Simulation summary

With r2SCAN+rVV10, we obtain for PbSc<sub>2</sub>RuO<sub>6</sub> (space group R3, rhombohedral) (ε<sub>biax</sub> = +2% in the (0001) plane) a volume of 13 Å³ per atom. With rev-vdW-DF2, we obtain for TeSe2 (space group R-3m) (+1.5% uniaxial strain along [1-100]) a lowest optical phonon at the zone centre (negative if imaginary) of 86.27 cm⁻¹. Calculations on ScSbO4 (space group P21/c) with mTASK yield a mean electron mass of 0.53 electron masses. Calculations on CdCo<sub>3</sub>O<sub>4</sub> (space group P-4m2, tetragonal) with TPSS (remark: not the ground state) yield a computed band gap of 0.0 eV. Calculations on ScWO<sub>4</sub> (space group Cmmm, orthorhombic) with PBEsol+U yield a volume of 12 Å³ per atom. With r2SCAN+D3(BJ)-ATM, we obtain for Ga4PAsSb2 (space group P3m1) an energy of formation of -0.3 eV per atom. Calculations on tetragonal silver indium sulfide ([100] axis strained uniaxially by +2%) with HSE06 yield a lattice constant c of 11.25 Å, a density of 4.782 g/cm³, a mean distance to the nearest neighbour of 2.504 Å, a shortest distance from S to its first shell of neighbours of 2.477 Å, a longest distance from S to its first shell of neighbours of 2.590 Å and a mean transverse strain of -0.829 %. As measured, unstrained AgInS2 (I-42d) has a = 5.879, c = 11.204 Å (single crystal, powder X-ray diffraction). As measured, unstrained AgInS2 (chalcopyrite, I-42d) has a density of 5 g/cm³ (low-temperature form). Calculations on CaInCrF<sub>6</sub> (space group P312, trigonal) with PBEsol+DMFT yield a computed band gap of 2.9 eV.